GGA-PBEsol predicts that wolframite-type FeVO4 (P2/c) (remark: not the ground state) has a cell parameter a of 4.468 angstrom, a lattice parameter b of 5.495 angstrom, a cell length c of 4.762 angstrom, a crystallographic density Dx of 4.851 g/cm3, an avg. NN distance rNN of 1.806 angstrom and a lattice angle β of the conventional cell of 90.50 °. As measured, it has a = 4.511, b = 5.527, c = 4.851 Å (on the paper's own axes). As measured, FeVO4 (P-1) has a density of 3650 kg/m³, or 3.65 g/cm³.
r²SCAN+SOC gives a tetragonal Ga5AgMg4(110) slab (#123) (8.5 Å thick) (remark: doubtful: it includes the strain energy of another functional's geometry) a surface energy γ of 0.74 J/m^2.
GGA-PBEsol predicts that orthorhombic ordered Hg0.5Zn0.5SnSb2 (#40) has a volume per atom of 32.8 Å³/atom.
vdW-DF-C09 gives P_In^{×} (site 2 of 3) in orthorhombic ordered In0.5Al0.5P0.5Sb0.5 (#25) (24 atoms per supercell, pure elements as reference) a formation enthalpy of 1.74 eV.
rVV10 predicts that Sn_Hf (10-fold site) in tetragonal Hf3Te2 (#139) (1 of 15 replaced) has a ΔE_sub of 1.03 eV.
MACE-MPA-0 (machine-learned potential) gives V_N^{×} in hexagonal RhCr2N (#187) (36 atoms per supercell, pure elements as reference) a formation enthalpy of 2.21 eV.
TPSS predicts that monoclinic NiCo4Ru3Fe2 (#6) has a net magnetization of 1.08 μB per atom.
PBEsol+DMFT predicts that orthorhombic NiPtCo4Fe4 (#38) has a largest local d moment surviving at long times in the paramagnet of 2.081 μ_B and a maximum instantaneous local moment of a d shell of 2.516 μ_B.
r²SCAN gives Sb_Ge in hexagonal Mn2Ge (#194) (1 of 12 replaced) (remark: doubtful) a ΔE_sub of 0.75 eV.
GGA-PBEsol gives S_O (site 1 of 2) in monoclinic PuNa5O6 (#12) (1 of 18 replaced) a cell parameter a of 5.895 angstrom, a lattice parameter b of 10.04 angstrom, a cell length c of 5.810 angstrom, an average nearest-neighbor distance at the doped site of 2.491 angstrom and a lattice volume change on a per-atom basis of 4.218 %.
DFT-LDA gives Pd substituting for Ru in Ca2RuIr3Si4 (P-4m2) (1 in 4) (remark: doubtful: it includes the strain energy of another functional's geometry) a ΔE_sub of -0.40 eV.
r²SCAN gives tetragonal NbTi2HfN4 (#99) a density of states N(E) averaged over approximately EF ± 0.4 eV of 0.402 states/eV per atom.
optPBE-vdW gives tetragonal AuPt4 (#87) (remark: doubtful: it includes the strain energy of another functional's geometry) a ΔHf of 0.06 eV per atom.
HSE predicts that a neutral V-on-Ta antisite in VTaO4 (P2/c) (24-atom cell) (remark: doubtful) has a calculated largest energy gap near the Fermi level of 1.272 eV.
mBEEF gives a trigonal Ag2PtMg6(10-11) slab (#164) (11.0 Å thick) (remark: doubtful: it includes the strain energy of another functional's geometry) a surface energy γ of 0.91 J/m^2.
DFT-LDA predicts that Hg5S2Te3 (I-4m2) (remark: without LO-TO splitting) has a highest-frequency Γ mode without LO–TO splitting of 237 cm⁻¹.
MACE-MPA-0+D3(BJ) (machine-learned potential) predicts that monoclinic SnTiZn2Na4S2Se6 (#8) has a shear modulus (VRH average) of 10.35 GPa, an isotropic Young's modulus in the Voigt–Reuss–Hill (VRH) scheme of 28.12 GPa, a maximum zone-centre vibrational frequency of the computational cell of 386.9 cm⁻¹, an excess enthalpy over a mechanical mixture of Cm Na2ZnSnSSe3 and Cm Na2ZnTiSSe3 of -1.691 meV atom⁻¹, a Poisson's ratio (Voigt–Reuss–Hill average) of 0.358 and a longitudinal sound velocity vl (polycrystalline) of 3.426 km s⁻¹.
HSE06+D3(BJ) gives Cd_Sn in 4H-tin disulfide (1 of 18 replaced) a calculated largest energy gap near the Fermi level of 1.174 eV, a calculated electronic gap between occupied and empty levels of 0.361 eV, a net spin magnetic moment per cell of 2 μ_B and a highest spin moment of any atom of 0.247 μ_B. When undoped SnS2 (4-layer polytype, P63mc) is measured, the band gap is 2.22 eV (optical absorption).
r²SCAN gives an orthorhombic PtTiSi2(010) slab (#31) (5.6 Å thick) a surface energy γ of 1.47 J/m^2.
SOGGA11 gives O_i^{×} in orthorhombic Al6Ni5Pt (#47) (24 atoms per supercell, pure elements as reference) (remark: doubtful: it includes the strain energy of another functional's geometry) a formation enthalpy of -0.27 eV.
WC gives a rhombohedral dimolybdenum carbide(11-20) slab (#166) (10.4 Å thick) a density of states N(E) averaged over approximately EF ± 0.2 eV of 0.877 states/eV per atom.
HSE06+D3(BJ) predicts that Sb_i^{×} in trigonal YSb4Te7 (#164) (36 atoms per supercell, pure elements as reference) (remark: doubtful: it includes the strain energy of another functional's geometry) has a formation enthalpy of -0.17 eV.
GGA-PBEsol gives SrTeO4 (C2/c) a shortest interatomic contact of 1.851 angstrom.
PET-OMat-S (machine-learned potential) predicts that triclinic Fe5Mn2 (#2) has a shear modulus (VRH average) of 79.36 GPa, an isotropic Young's modulus in the Voigt–Reuss–Hill (VRH) scheme of 207.8 GPa, a Poisson's ratio (Voigt–Reuss–Hill average) of 0.309, a longitudinal sound velocity vl (polycrystalline) of 5.909 km s⁻¹, a S-wave velocity of the polycrystalline material of 3.105 km s⁻¹ and a θD from elastic constants of 461.9 K.
GGA-PBEsol predicts that Pt_Ti^{×} (14-fold site) in hexagonal Sn2PtTi6 (#189) (27 atoms/cell) has a density of states N(E) averaged over approximately EF ± 0.4 eV of 1.041 states/eV per atom.
HSE gives Sr2TiMnSe6 (P-3m1) a calculated electronic band gap of 0.00 eV.
HSE gives orthorhombic CoLa4Sb2 (#65) a volume per atom of 29.6 Å³/atom.
r²SCAN gives V_In^{×} (next to 3 Ag, 3 Au and 6 In) in monoclinic In3Ag4Au5 (#8) (36 atoms/cell) a maximum host-atom displacement of 0.413 angstrom.
r²SCAN+rVV10+SOC predicts that monoclinic ordered Mg0.5Cd0.25Hg0.25Se (#8) has an electron effective mass of 0.14 m₀.
r²SCAN+rVV10 predicts that Sn substituting for In in Ba2RuInO6 (Fm-3m) (1 in 4) (remark: not the ground state) has a ΔE_sub of 0.22 eV.
HISS predicts that Se_S in a sheet of BiInS (1 of 12 replaced) has an electron affinity χ of 3.15 eV.
DFT-LDA predicts that V_Cd^{×} in tetragonal cadmium tin arsenide (#115) (32 atoms/cell) (remark: doubtful) has a net spin magnetic moment per cell of 0.485 μ_B and a highest spin moment of any atom of 0.041 μ_B.